rVV10 predicts that C$_{6}$H$_{4}$ClN$_{3}$ (Fdd2, #43) has a volume of 11 Å³/atom. In the lab, it shows a volume of 11.94 Å³/atom (293 K, diffraction). PBEsol gives Zn$_{3}$Mg$_{3}$S$_{4}$Se$_{2}$ (P3m1, #156) (+1% uniaxial strain along [1-100]) a hole mass (harmonic mean over directions) of 0.449 m_e, an energy relative to the unstrained cell of 0.408 meV/atom and a uniaxial stress, positive in tension of 0.644 GPa. PBEsol predicts that intermetallic W$_{2}$CrMn (Fm-3m, #225) (on the lattice of Nb2CrMn) has an elastic constant C12 of 153.0 GPa, an elastic constant C44 of 95.40 GPa, a largest spin moment on one atom of 0.205 μB, a Poisson's ratio (Hill average) of 0.305, a longitudinal speed of sound in a polycrystal of 5.125 km/s and a transverse speed of sound in a polycrystal of 2.713 km/s. PET-OMat-S (machine-learned potential) predicts that RuCoCuAl (P4mm) (remark: without LO-TO splitting) has a top optical phonon of 306 cm-1. r2SCAN+rVV10 predicts that intermetallic NbMoTi$_{6}$ (P4/mmm, #123) has a density of states within about 0.2 eV of the Fermi level of 1.343 states/eV per atom. r2SCAN predicts that intermetallic Pt$_{3}$Pd$_{2}$Cu (P-3m1, #164) (at 3 GPa) has a volume of 14 Å³/atom. r2SCAN-L gives HgLi$_{2}$GeS$_{3}$Se (P1, #1) (P1 order with 67% unlike pairs) (remark: doubtful: it includes the strain energy of another functional's geometry) an energy relative to the Cm order of 6.291 meV/atom. MACE-MPA-0 (machine-learned potential) gives MAX-phase GaTa$_{2}$C (+2.25% uniaxial strain along [1-100]) an energy relative to the unstrained cell of 5.924 meV/atom and a uniaxial stress, positive in tension of 5.860 GPa. r2SCAN predicts that Fe$_{2}$Co$_{2}$Al$_{3}$Si (iron cobalt aluminum silicide) (P4/mmm, #123) (+2% uniaxial strain along [001]) has a net moment of 0.2 μB/atom. PBEsol predicts that Sc$_{6}$As$_{3}$Sb$_{2}$Bi (C2/m, #12) has an energy of formation of -1.1 eV/atom. r2SCAN+rVV10 gives orthorhombic Co1 Ni1 Pt1 Si3 (Pmm2) (-1.2% axial strain in the [100] direction) a density of states within about 0.2 eV of the Fermi level of 0.514 states/eV per atom, an energy relative to the unstrained cell of 0.294 meV/atom and a uniaxial stress, positive in tension of -0.542 GPa. PBEsol predicts that ordered BaSi$_{0.25}$Ge$_{0.75}$ (Cm, #8) has a lowest optical phonon at the zone centre (negative if imaginary) of 70.61 cm⁻¹. LDA gives SnTe$_{3}$ (tin telluride) (P4/mmm, #123) a volume of 30 Å³/atom. r2SCAN gives intermetallic Ta$_{6}$W$_{5}$Nb (Immm, #71) (-0.5% biaxial strain in the (001) plane) a longest distance from Nb to its first shell of neighbours of 2.831 Å and a strain normal to the (001) plane of 0.547 %. EAM (force field) gives Ta5Pt (C2/m) a shear modulus (Hill average) of 61.51 GPa, a Young's modulus (Hill average) of 166.6 GPa, a Poisson's ratio (Hill average) of 0.354, a longitudinal speed of sound in a polycrystal of 3.991 km/s, a transverse speed of sound in a polycrystal of 1.899 km/s and an elastic Debye temperature of 243.3 K. PBEsol gives ordered LaZn$_{0.25}$Cd$_{0.5}$Hg$_{0.25}$Si (C2, #5) a density of states within about 0.4 eV of the Fermi level of 0.623 states/eV per atom. LDA predicts that intermetallic MnFePb$_{2}$ (P4/mmm, #123) has a density of states within about 0.2 eV of the Fermi level of 1.059 states/eV per atom, a mean Fermi velocity of 3.001 10⁵ m/s, a spin polarisation near the Fermi level of -60.75 % and a largest spin moment on one atom of 3.521 μB. PET-OMat-S (machine-learned potential) predicts that Ba$_{2}$SrPbTe$_{4}$ (barium strontium lead telluride) (P2/m, #10) (on the lattice of Ba2SrCaTe4) has a shear modulus (Hill average) of 18.06 GPa, a Young's modulus (Hill average) of 45.89 GPa, a Poisson's ratio (Hill average) of 0.271, a longitudinal speed of sound in a polycrystal of 3.193 km/s, a transverse speed of sound in a polycrystal of 1.791 km/s and an elastic Debye temperature of 173.8 K. HISS predicts that intermetallic Ni$_{3}$Co (P6$_{3}$/mmc, #194) (-1.2% biaxial strain in the (0001) plane) (remark: doubtful: the run may have ended in a false, metastable or unconverged electronic or spin state) has a density of states within about 0.2 eV of the Fermi level of 0.439 states/eV per atom, a spin polarisation near the Fermi level of -61.01 % and a largest spin moment on one atom of 2.275 μB. When unstrained Ni3Co (alloy, Fm-3m) is measured, the ordered moment is 1.9 μB (for Co, neutron diffuse scattering). r2SCAN+D3(BJ) predicts that Rb$_{2}$SiH$_{6}$ (Fm-3m, #225) has a hole mass (harmonic mean over directions) of 1.440 m_e. PBEsol predicts that intermetallic PdAuSn$_{6}$ (R-3, #148) (on the lattice of NiAuSn6) has a density of states within about 0.2 eV of the Fermi level of 0.396 states/eV per atom. HSE06 gives ordered Cs$_{1.5}$Rb$_{0.5}$IrClBr$_{5}$ (Pmm2, #25) (at 4 GPa) (remark: doubtful: the run may have ended in a false, metastable or unconverged electronic or spin state) a largest spin moment on one atom of 0.030 μB. r2SCAN predicts that NaAlSiO4 (C2) has a mean electron mass of 0.49 m_e. GW (G₀W₀@PBEsol) predicts that intermetallic ZrPt$_{3}$ (I4/mmm, #139) has a density of states within about 0.2 eV of the Fermi level of 0.422 states/eV per atom and a mean Fermi velocity of 4.334 10⁵ m/s.